First-principles data

TeS2 [C2] by rev-vdW-DF2 (remark: doubtful: it relaxed to a cell whose proportions differ from the given one's by over 8%) → mean atomic volume 25.7 Å³ per atom
Sr2GeO4 [Ama2], -1% biaxial strain in the (010) plane by GGA-PBEsol → mean atomic volume 15.2 Å³ per atom
ZrGeS3Te [P3m1] by LDA → mean atomic volume 21.5 Å³ per atom
cubic ReO3, +1% uniaxial strain along [111] by WC → mean atomic volume 13.3 Å³ per atom; vs experiment: unstrained ReO3 (Pm-3m): volume 13.02 Å³/atom (diffraction)
Ca2SnGeTe4 [P2/m] by B3LYP → mean atomic volume 33.2 Å³ per atom
HfPtSi (hafnium platinum silicide) [F-43m] by PET-MAD-S 1.6 (machine-learned potential) → mean atomic volume 18.6 Å³ per atom; vs experiment: HfPtSi (Pnma): volume 15.91 Å³/atom (diffraction)
GaAlSb2 (gallium aluminum antimonide) [R3m] by vdW-DF-cx → mean atomic volume 30.0 Å³ per atom
Sc3AlC (scandium aluminum carbide) [P63/mmc] by r2SCAN+rVV10 → mean atomic volume 18.5 Å³ per atom
γ-SrRh2As2 by r²SCAN → mean atomic volume 19.9 Å³ per atom
WAl2 [Cmcm], at 6 GPa by optB86b-vdW → mean atomic volume 14.6 Å³ per atom
Cd2STe [P3m1] by PET-OMAD-S (machine-learned potential) → mean atomic volume 29.3 Å³ per atom
CO2 [P42/mnm] by PET-MAD-S 1.6+D3(BJ) (machine-learned potential) → mean atomic volume 14.2 Å³ per atom; vs experiment: CO2 (Pa-3): volume 14.82 Å³/atom (150 K, diffraction)